DFT-PBEsol predicts that Ga5P3As2 in I-4m2 has a mean atomic volume of 21.1 A^3/atom.

BLYP gives MgGa₄ in I4/m, No. 87 a mean atomic volume of 20.9 A^3/atom.

GFN1-xTB (tight binding) gives beta-tin (+0.5% uniaxial strain along [001]) a mean atomic volume of 22.3 A^3/atom. As measured, unstrained Sn (I41/amd) has a volume of 27.05 Å³/atom (diffraction).

r2SCAN+D3(BJ)-ATM predicts that CdSe (cadmium selenide) in P4₂/mnm, No. 136 has a mean atomic volume of 29.9 A^3/atom. As measured, CdSe (P63mc) has a volume of 28.05 Å³/atom (diffraction).

DFT-PBEsol gives CuAuAgIn₂ in P3m1, No. 156 a mean atomic volume of 19.0 A^3/atom.

DFT-r2SCAN predicts that Ta4Co7Rh in P-1 has a mean atomic volume of 12.8 A^3/atom.

DFT-PBEsol gives In₂Ga₂Sb₃As in P3m1, No. 156 (-3% biaxial strain in the (0001) plane) a mean atomic volume of 28.7 A^3/atom.

DFT-PBEsol gives L12 MnPt₃ in Pm3̄m, No. 221 (+1% biaxial strain in the (111) plane) a mean atomic volume of 14.7 A^3/atom. Experimentally, unstrained MnPt3 (Pm-3m) has a volume of 14.83 Å³/atom (diffraction).